Calculated properties

Q: What does r2SCAN give for cubic TiFe2Si (Fm-3m)?
A: The density is 6.94 g/cm³, the energy above competing phases is -36 meV/atom and the cohesive energy is 5.19 eV/atom.

Task: estimate the r²SCAN+U result for monoclinic Ni9Na5O16 (P2/m).
Answer: bulk modulus 135 GPa

Task: estimate the r2SCAN result for the (011) surface of As2Se5 (Fdd2) (remark: perhaps lowered by a distortion).
Answer: surface energy 0.25 J/m²

Q: What does r²SCAN+rVV10 give for scheelite-type MoCaO4 (I41/a)?
A: The volume is 12.8 Å³ per atom.
When it is measured, the volume is 12.99 Å³/atom (298 K, diffraction).

Task: estimate the r2SCAN result for sulvanite-type NbCu3S4.
Answer: shear modulus 28 GPa and Young's modulus 68 GPa

Task: estimate the PBEsol+DMFT at 600 K with a fixed double counting, paramagnetic result for TiTa4 (C2/m).
Answer: paramagnet's gap by DMFT 0.0 eV, mass enhancement by DMFT 1.06, electronic heat capacity coefficient γ by DMFT, per formula unit 21.6 mJ/(mol K²), largest instantaneous local moment along one axis by DMFT 1.62 μB and paramagnet's largest lasting local moment along one axis by DMFT 0.25 μB

Task: estimate the r²SCAN+U result for Sr2CuF6 (Cmce).
Answer: density 4.37 g/cm³ and energy above competing phases 3 meV/atom
In the lab, Sr2CuF6 (P-4b2) shows a density of 4.29 g/cm³ (powder, direct density measurement).

Q: What does r²SCAN+rVV10 give for Sc7Rh2Se2 (Imm2)?
A: The volume is 20.0 Å³ per atom.

Q: What does r2SCAN give for Ca2PH (R-3m)?
A: The density is 2.11 g/cm³, the energy above competing phases is 149 meV/atom and the cohesive energy is 3.44 eV/atom.

Q: What does r2SCAN give for a (102) slab of orthorhombic Al3Nd2Si (Pmm2)?
A: The surface energy is 1.16 J/m².

Task: estimate the r²SCAN+U result for trigonal MnSb2O6 (P321).
Answer: density 6.13 g/cm³ and energy above competing phases -39 meV/atom

Q: What does diffusion Monte Carlo on cohesion (with LDA's fixed nodes) give for cubic SiC2N4 (Pn-3m)?
A: The cohesive energy by diffusion Monte Carlo is 5.751 eV per atom.